Computed values

| compound | space group | case | functional | remark | result | lab value |
|---|---|---|---|---|---|---|
| Al2GaAs3 | Imm2 | -1.2% uniaxial strain along [100] | PBEsol | doubtful | conduction-band effective mass 0.32 m_0 | - |
| SnAsGe2 | Pmm2 | at 4 GPa | LDA | - | Fermi velocity averaged over the Fermi surface 9.975 10⁵ m/s | - |
| BST50 | P4/mmm | - | HSEsol | - | calculated energy gap 3.18 eV | BaSrTi2O6 (alloy, Pm-3m): band gap 3.46 eV (film, optical absorption edge) |
| cubic BAs | F-43m | - | LDA | - | G_VRH 132.6 GPa; Young's modulus (Voigt–Reuss–Hill average) 306.0 GPa; Poisson's ratio from the Hill-averaged bulk and shear moduli 0.154 | shear modulus 128 GPa (zinc blende, single crystal, from measured elastic constants), Young's modulus 388 GPa (cubic, single crystal), Poisson's ratio 0.22 (cubic) |
| Zn2HgCd3Se6 | P3m1 | - | PET-MAD-S 1.6+D3(BJ) (machine-learned potential) | - | volume 26.4 Å³/atom | - |
| Ga2InLi2As | P3m1 | - | PET-OMAD-S (machine-learned potential) | - | second-order elastic constant C44 17.08 GPa | - |
| tetragonal rutile stannic oxide | - | - | PBEsol | - | calculated energy gap 0.88 eV | band gap 3.7 eV (rutile, 0 K) |
| CrZrN2 | P4/mmm | - | revTPSS | - | D(E) averaged from about 0.2 eV below to about 0.2 eV above E_F 0.360 states/eV per atom; Fermi velocity averaged over the Fermi surface 5.609 10⁵ m/s; spin polarization near the Fermi level 27.44 %; largest on-site spin moment 2.748 Bohr magnetons | - |
| Ga2SbAs | P-4m2 | on the lattice of In2SbAs | HSE06 | - | calculated energy gap 0.00 eV | unstrained GaAs0.5Sb0.5 (alloy, F-43m): band gap 0.81 eV |
| Al2CuNi | P4/mmm | -2% biaxial strain in the (001) plane | PBE | - | D(E) averaged from about 0.2 eV below to about 0.2 eV above E_F 0.221 states/eV per atom; Fermi velocity averaged over the Fermi surface 8.930 10⁵ m/s; E(ε) − E(0) 4.847 meV/atom; average of the two in-plane principal stresses (tension taken as positive) -3.027 GPa | - |
| LiLa4AuO8 | Cmmm | - | PBE | - | conduction-band effective mass 1.27 m_0 | - |
| HfZrSr2O6 | Fm-3m | - | r2SCAN | - | formation enthalpy -3.58 eV per atom | - |
| high quartz (silicon dioxide) | - | +2% biaxial strain in the (10-10) plane | SCAN | - | conduction-band effective mass 0.52 m_0 | SiO2 (amorphous): electron mass 0.5 m_e (film, tunnelling effective mass, thermally grown thin oxide, Fowler-Nordheim tunnelling) |
| HfGeZr2S8 | P-42m | - | PBE | - | volume 20.0 Å³/atom | - |
| Ti2CoCu | P4/mmm | +1% biaxial strain in the (100) plane, other dimensions held | PBEsol | doubtful | largest on-site spin moment 0.474 Bohr magnetons | - |
| As3GaN4 | P3m1 | - | SevenNet-l3i5 (machine-learned potential) | - | volume 15.5 Å³/atom | - |
| ReWS3Se | P3m1 | - | PBE+D3(BJ) | - | ρ_calc 8.533 g cm⁻³; mean NN distance 2.422 Å; a-axis lattice constant 3.139 Å; length of lattice vector c 12.43 Å; mean distance d_avg of the 6 nearest atoms from the Re site 2.475 Å | - |
| ScBN2 | P3m1 | - | PBEsol | - | volume 9.7 Å³/atom | - |
| SnZrO4 | Pc | - | PBE | - | volume 12.2 Å³/atom | - |
| Ga2Al3Sb2As3 | R3m | - | PET-MAD-S 1.6 (machine-learned potential) | - | bulk modulus K 59 GPa | - |
| ZnSc2SiO6 | P-6m2 | - | LDA | - | calculated minimum direct energy gap 0.690 eV | - |
| Ni2Pt2GeSi3 | Pm | +2% biaxial strain in the (100) plane, other dimensions held | PBE | - | mean NN distance 2.375 Å; smallest first-neighbour distance of platinum 2.379 Å; maximum first-shell Pt–neighbour separation r_max 3.017 Å | - |
| NbHfSi2C4 | P3m1 | +1.5% uniaxial strain along [0001], other dimensions held | PBEsol | - | mean NN distance 1.965 Å; smallest first-neighbour distance of hafnium 2.079 Å; maximum first-shell Hf–neighbour separation r_max 2.299 Å | - |
| tetragonal PTO | P4mm | -1.5% uniaxial strain along [001] | PBE | - | volume 13.9 Å³/atom | unstrained PbTiO3 (P4mm): volume 12.67 Å³/atom (158 K, diffraction) |
| Ni2Pd2GeSi3 | Pm | - | PBE | - | volume 14.0 Å³/atom | - |
| In2TeS | R-3m | - | SCAN | - | D(E) averaged from about 0.2 eV below to about 0.2 eV above E_F 0.498 states/eV per atom; Fermi velocity averaged over the Fermi surface 7.129 10⁵ m/s | - |
| AuPd | R-3m | +2.4% uniaxial strain along [1-100] | PBE | doubtful: the average over energy may be far from the value at the Fermi level itself, and can even change the other way | D(E) averaged from about 0.2 eV below to about 0.2 eV above E_F 0.669 states/eV per atom | - |
| Sn2SSe3 | P3m1 | on the lattice of W2SSe3 | optB86b-vdW | - | D(E) averaged from about 0.2 eV below to about 0.2 eV above E_F 0.556 states/eV per atom | - |
| 2H-SnS2 | P-3m1 | - | HSEsol | - | calculated minimum direct energy gap 2.532 eV | smallest direct gap 2.88 eV (CdI2 type, single crystal, forbidden direct transitions, optical absorption) |
| BAl3Sb2As2 | Amm2 | - | MACE-MPA-0 (machine-learned potential) | - | lowest q = 0 optical phonon frequency ν_opt (minus sign if imaginary) 44.46 cm^-1 | - |
| MgZn5O6 | P3m1 | +1.5% biaxial strain in the (10-10) plane | PET-OMAD-S (machine-learned potential) | - | volume 12.0 Å³/atom | - |
| Pd2GeSi | Pmc21 | +0.75% shear strain between [001] and [010] | SevenNet-0 (machine-learned potential) | - | E(ε) − E(0) 0.104 meV/atom; shear component of the stress tensor 0.288 GPa | - |